Simulation summary

| Formula | Space group | System | Functional | Remark | Result | experiment |
|---|---|---|---|---|---|---|
| NaLuTiO₄ | No. 62 | - | r2SCAN | - | ρ 5.37 g cm⁻³; E_compound − E_competing phases 12 meV/atom; atomization energy per atom 6.31 eV per atom | - |
| arsenic-doped ZnTe (10^17.5 cm⁻³) codoped with oxygen (10^17.4 cm⁻³) and grown at T = 700 °C with anion share 0 | - | - | VASP (PBEsol) | in holes, at the solubility limit | log10 doping limit (cm⁻³) 18.11 | - |
| YPt5Al2 | I4/mmm | interstitial H | r2SCAN | - | binding energy of an extra hydrogen atom to the host lattice -0.54 eV; ΔV on adding one H atom 4.6 Å³; ΔM_tot of the cell on adding one H atom 0.00 Bohr magnetons | - |
| RaBaO₂ | No. 166 | - | HSE06 | - | calculated Eg (direct) 3.21 eV | - |
| LiBiO₃ | No. 12 | neutral oxygen monovacancy | r2SCAN | - | change in total supercell magnetisation on introducing a vacancy 0.00 Bohr magnetons | - |
| LiIr₂Al | No. 225 | - | r2SCAN | - | enthalpy of formation -0.59 eV per atom | - |
| OsSi (2 1 1) surface | No. 221 | - | r2SCAN | - | surface energy 2.20 J m-2 | - |
| Li-doped CuInS₂ (10^19 cm⁻³) grown at 950 °C with an anion share of 1 and a Cu share of 1 | - | - | VASP (PBEsol with hybrid band edges) | - | log10 of the hole concentration in cm⁻³ 18.09; common logarithm of the compensating charge per cubic centimetre 19.64; chemical-potential supersaturation -0.878 eV | - |
| Zn₃(PO₄)₂ | No. 14 | - | r2SCAN | - | volume per atom 11.2 Å³/atom | Zn3(PO4)2 (C2/c): volume = 12.80 Å³/atom (diffraction) |
| Rb2Mo2O7 | C2/c | - | r2SCAN | - | volume per atom 19.5 Å³/atom | Rb2Mo2O7 (Ama2): volume = 17.76 Å³/atom (293 K, diffraction) |
| Ag₃Te₂ | No. 129 | compare: mixture | RPBE | - | RPBE equilibrium volume 32.55 Å³/atom; RPBE formation energy -0.037 eV per atom | - |
| RbCdBr3 | Pnma | - | HSE06 | - | calculated Eg (direct) 4.20 eV | - |